| crystal | space group | functional | remark | result | measured |
|---|---|---|---|---|---|
| orthorhombic Cd2ZnSe2S | Imm2 | HSE06 hybrid DFT | - | theoretical min. direct gap 1.74 eV; density 5.17 g/cm³; energy relative to competing phases 37 meV/atom | - |
| orthorhombic LiGe2N3 | Cmc21 | HSE06 hybrid DFT | - | theoretical min. direct gap 4.38 eV; theoretical energy gap including spin-orbit interaction 4.38 eV | band gap = 3.9 eV (powder, diffuse reflectance), band gap = 4.16 eV |
| Sc2(SeO3)2(SeO4) | P21/c | HSE06 hybrid DFT | - | theoretical min. direct gap 5.73 eV | - |
| monoclinic Cu2CdSiSeS3 | Cm | HSE06 hybrid DFT | - | theoretical min. direct gap 2.13 eV; theoretical energy gap including spin-orbit interaction 2.11 eV | - |
| Cu2CdSiTe3S | Cm | r2SCAN meta-GGA | - | theoretical min. direct gap 0.75 eV | - |
| monoclinic Ga2AlTe3 | C2/m | r²SCAN+rVV10 | - | theoretical min. direct gap 1.26 eV | - |
| rhombohedral BaSrO2 | R-3m | HSE06 hybrid DFT | - | theoretical min. direct gap 4.00 eV; theoretical energy gap including spin-orbit interaction 3.94 eV | - |
| InB3O6 | Ibam | HSE06 hybrid DFT | - | theoretical min. direct gap 4.71 eV; theoretical energy gap including spin-orbit interaction 4.28 eV | - |
| cubic PbZr3O4F6 | Fm-3m | HSE06 hybrid DFT | - | theoretical min. direct gap 4.88 eV; theoretical energy gap including spin-orbit interaction 3.83 eV | - |
| monoclinic Ti3SnO8 | P2/m | HSE06 hybrid DFT | - | theoretical min. direct gap 3.50 eV; theoretical energy gap including spin-orbit interaction 3.50 eV; density 5.04 g/cm³; energy relative to competing phases 39 meV/atom | - |
| monoclinic Ti2Si2O7 | C2/m | HSE06 hybrid DFT | - | theoretical min. direct gap 3.18 eV; density 3.62 g/cm³; energy relative to competing phases 22 meV/atom | - |
| AsSeS | C2/m | HSE06 hybrid DFT | - | theoretical min. direct gap 1.05 eV | - |
| orthorhombic TlGaO2 | Ima2 | HSE06 hybrid DFT | - | theoretical min. direct gap 3.39 eV | - |
| tetragonal MgBeS2 | I-42d | HSE06 hybrid DFT | - | theoretical min. direct gap 4.16 eV; density 2.24 g/cm³; energy relative to competing phases 59 meV/atom | - |
| triclinic BaGa2SiS6 | P1 | HSE06 hybrid DFT | - | theoretical min. direct gap 4.03 eV; density 3.52 g/cm³; energy relative to competing phases 5 meV/atom | BaGa2SiS6 (alloy, R3): band gap = 3.75 eV; BaGa2SiS6 (trigonal, R3): density = 3.622 g/cm³ (calculated from lattice parameters, X-ray) |
| orthorhombic Ba3PtSb2 | Pnma | r2SCAN meta-GGA | - | theoretical min. direct gap 0.32 eV | - |
| GaAlSb2 | R3m | HSE06 hybrid DFT | - | theoretical min. direct gap 1.00 eV; theoretical energy gap including spin-orbit interaction 0.77 eV; density 4.85 g/cm³; energy relative to competing phases 3 meV/atom | - |
| Na2MgGeTe4 | I-42m | HSE06 hybrid DFT | - | theoretical min. direct gap 0.87 eV | - |
| pyrochlore Y2Ge2O7 | - | HSE06 hybrid DFT | - | theoretical min. direct gap 5.39 eV; density 5.97 g/cm³; energy relative to competing phases 11 meV/atom | - |
| orthorhombic RbZnAuS2 | Cccm | HSE06 hybrid DFT | - | theoretical min. direct gap 2.78 eV | - |
| orthorhombic SrZnSe2 | Pmn21 | HSE06 hybrid DFT | - | theoretical min. direct gap 2.34 eV; theoretical energy gap including spin-orbit interaction 2.30 eV | - |
| rhombohedral ErFe3(BO3)4 | R32 | r²SCAN+U | 4f levels left out | theoretical min. direct gap 2.71 eV; theoretical energy gap including spin-orbit interaction 2.69 eV | - |
| orthorhombic Ba2SiO4 | Pnma | r²SCANh | - | theoretical min. direct gap 6.25 eV; density 5.47 g/cm³; energy relative to competing phases -77 meV/atom | density = 5.4 g/cm³ |
| orthorhombic Ca2MoO4 | Pbca | HSE06 hybrid DFT | - | theoretical min. direct gap 1.79 eV; density 4.36 g/cm³; energy relative to competing phases 40 meV/atom | - |